With DFT (PBEsol), we obtain for TiCd in P4/nmm, no. 129 (face: (0 0 1)) a contribution of {001} to the surface area of the equilibrium crystal shape (ECS) of 24.4 %.
With derived from a search for surface states (r2SCAN+rVV10), we obtain for YAg₃Te₃ in R-3, no. 148 (remark: may differ on a face or cut of like energy; a learned potential puts a cut that couldn't be used 0.06 J/m² lower) a bulk bandgap retention at the surface with a semilocal functional of 100 %.
Calculations on ordered Mg₀.₇₅Hg₀.₂₅Te in R3m, no. 160 with r2SCAN+rVV10 yield a total magnetic moment per atom of 0.00 μ_B/atom.
With r2SCAN meta-GGA, we obtain for the (10-11) surface of CaZn2P2 in P-3m1 a VBM depth below vacuum of 4.01 eV. In experiments on CaZn2P2 (P-3m1), the ionisation energy is 5 eV (powder, photoelectron yield spectroscopy).